δ-gallium monoselenide
functional: SCAN
calculated electronic band gap: 1.37 eV
observed: GaSe (P63mc): band gap = 2.3 eV (film, 3 layers, 77 K, scanning tunnelling spectroscopy)

KRbCd2Co2Cl12 [C2]
functional: PET-OMat-S (machine-learned potential)
lowest q = 0 optical phonon frequency ν_opt (minus sign if imaginary): 20.89 cm⁻¹

KRbCd2Rh2Cl12 [C2]
functional: PET-OMat-S (machine-learned potential)
B0: 17 GPa

Ir3Au2 [R-3m]
functional: GGA-PBEsol
density of states within about 0.2 eV of the Fermi energy: 1.012 states/eV per atom

NbZrW2C4 [Imma], Imma-ordered, unlike-pair fraction 46%
functional: r²SCAN+rVV10+SOC
remark: doubtful: it includes the strain energy of another functional's geometry
E_form: -0.38 eV atom⁻¹

C11b Cr2Al [I4/mmm], +2% uniaxial deformation along [100], cell otherwise fixed
functional: LDA
density of states within about 0.2 eV of the Fermi energy: 0.882 states/eV per atom
mean carrier speed at the Fermi energy: 2.654 10⁵ m/s

tetragonal yttrium dicarbide, [110] axis strained uniaxially by -1%
functional: HSE
calculated electronic band gap: 0.00 eV
observed: unstrained YC2 (I4/mmm): band gap = 0 eV (a metal, no gap)

MnPt2Sb [Fm-3m]
functional: WC
density of states within about 0.2 eV of the Fermi energy: 0.549 states/eV per atom
mean carrier speed at the Fermi energy: 5.668 10⁵ m/s
spin polarization near EF: -12.93 %
largest local spin magnetic moment μ_spin: 3.918 μ_B